SrPd2Pt2Ag [Imm2, No. 44]
functional: HSEsol
cell volume per atom: 17.9 A^3/atom

β-Ga2O3 [C2/m, No. 12]
functional: PBE0
calculated smallest valence-to-conduction band gap at the same k-point: 4.822 eV
experiment: smallest direct gap = 4.76 eV (β, monoclinic)

CaHSCl [P63mc, No. 186]
functional: DFT (PBEsol)
cell volume per atom: 23.4 A^3/atom

CsZnCuSe2 [Cmme]
functional: PET-OMat-S (machine-learned potential)
bulk modulus B0: 18 GPa

Cu2GaAlOSe3 [P1, No. 1], on the lattice of Cu2InAlOSe3
functional: DFT (r2SCAN)
calculated electronic band gap: 0.68 eV

NbCd2Ag [P4/mmm, No. 123]
functional: mBEEF
density of states within about 0.2 eV of the Fermi energy: 0.535 states/eV per atom
average band velocity magnitude at EF: 5.488 10⁵ m/s

MgAgAs-type ScAuSn, at 8 GPa
functional: HSEsol
calculated electronic band gap: 0.35 eV

Hf2AlSiGe [Imm2, No. 44]
functional: hybrid DFT (HSE06)
Debye temperature from elastic constants: 367.4 K

Y2Pt3PdAl2 [P3m1]
functional: DFT (r2SCAN)
e-ph resistivity at room temperature (I ∥ ab): 16.23 μΩ cm
ρc (phonon-limited, 300 K): 29.54 μΩ cm
total EPC strength λ: 0.353
mean free path le of conduction electrons at room temperature: 8.260 nm

Nb2CuSi2 [Immm]
functional: MACE-MPA-0 (machine-learned potential)
lowest optical phonon frequency at Γ (imaginary shown as negative): 86.96 cm^-1

ScCN2F [Cmcm, No. 63]
functional: hybrid DFT (HSE06)
calculated electronic band gap: 3.16 eV

InGaBi2 [P3m1, No. 156]
functional: DFT (PBEsol)
formation energy from the elements: 0.09 eV per atom

LaAg3Si2 [Cmmm, No. 65]
functional: DFT (PBEsol)
density of states within about 0.2 eV of the Fermi energy: 0.361 states/eV per atom
G_VRH: 39.95 GPa
isotropic Young's modulus in the Voigt–Reuss–Hill (VRH) scheme: 106.1 GPa
direction-averaged ωp: 5.298 eV
bulk resistivity × MFP, directional mean: 13.76 10⁻¹⁶ Ω m²
Poisson's ratio (Hill): 0.328

Pd2AgAl [P4/mmm, No. 123]
functional: PET-OMAD-S (machine-learned potential)
formation energy from the elements: -0.61 eV per atom

HfO2 [Pbcn, No. 60], on the lattice of TiO2
functional: hybrid DFT (HSE06)
calculated electronic band gap: 6.33 eV
experiment: unstrained HfO2 (monoclinic, P21/c): band gap = 5.7 eV

RbTe [Pbam, No. 55]
functional: DFT (r2SCAN)
a-axis length: 5.888 angstrom
b-axis lattice constant: 11.20 angstrom
unit-cell parameter c: 4.888 angstrom
mass density: 4.392 g/cm^3
mean nearest-neighbor separation: 3.226 angstrom
experiment: a = 11.151, b = 5.854, c = 4.821 Å (Rietveld refinement of powder diffraction data, on the paper's own axes)

GaAuBi2 [R3m], at 1.5 GPa
functional: DFT (PBEsol)
calculated electronic band gap: 0.00 eV

HfTaSeTe3 [P1, No. 1]
functional: optB88-vdW
cell volume per atom: 28.8 A^3/atom

stannite Cu2HgSnS4, -2.4% uniaxial strain along [100], other dimensions held
functional: DFT (r2SCAN)
mean nearest-neighbor separation: 2.337 angstrom
shortest S–neighbor distance in the first coordination shell: 2.286 angstrom
longest S bond length in the first coordination shell: 2.549 angstrom

Pd5InSe [P4/mmm, No. 123]
functional: DFT (PBEsol)
calculated electronic band gap: 0.00 eV

Cd3Zn2S4Se [R3m, No. 160], -0.5% uniaxial strain along [11-20]
functional: BEEF-vdW
calculated electronic band gap: 0.66 eV

hcp Ag [P63/mmc, No. 194], +1% biaxial strain in the (11-20) plane
functional: HSEsol
calculated electronic band gap: 0.00 eV
experiment: unstrained Ag (Fm-3m): band gap = 0 eV (a metal, no gap)

PtAg [P-6m2, No. 187]
functional: SevenNet-0 (machine-learned potential)
lowest optical phonon frequency at Γ (imaginary shown as negative): 53.32 cm^-1

MoCo [P4/mmm, No. 123], -2% biaxial strain in the (001) plane
functional: DFT (r2SCAN)
a-axis length: 2.573 angstrom
unit-cell parameter c: 3.739 angstrom
mass density: 10.39 g/cm^3
mean nearest-neighbor separation: 2.573 angstrom
shortest Mo–neighbor distance in the first coordination shell: 2.573 angstrom
longest Mo bond length in the first coordination shell: 2.609 angstrom

pyrite-type SiN2, +1.2% biaxial strain in the (001) plane
functional: r²SCAN+D3(BJ)
calculated smallest valence-to-conduction band gap at the same k-point: 6.230 eV

La2AsSe [Pmmn, No. 59]
functional: DFT (r2SCAN)
cell volume per atom: 29.1 A^3/atom

Cu2GaScTe4 [I-4], on the lattice of Cu2GaAlTe4
functional: GW (G0W0@r²SCAN)
calculated electronic band gap: 1.32 eV

CdZn4SSe4 [R3m, No. 160]
functional: DFT (PBEsol)
C13: 40.25 GPa
C33: 118.2 GPa
C44: 21.68 GPa
Poisson's ratio (Hill): 0.322
longitudinal acoustic velocity (polycrystalline average): 4.301 km/s
vt (polycrystal): 2.202 km/s

Zn2Ga2Sn2Sb5P [C2]
functional: DFT (PBEsol)
formation energy from the elements: -0.03 eV per atom

MgCdS2 [C2/m]
functional: RS-DDH
calculated electronic band gap: 2.61 eV

BaSrTiSe4 [P21/m, No. 11]
functional: WC
remark: doubtful: it includes the strain energy of another functional's geometry
formation energy from the elements: -1.65 eV per atom

Sn5GeSi3C3 [Cm], -1% biaxial strain in the (010) plane
functional: vdW-DF3-opt1
density of states within about 0.4 eV of the Fermi energy: 0.114 states/eV per atom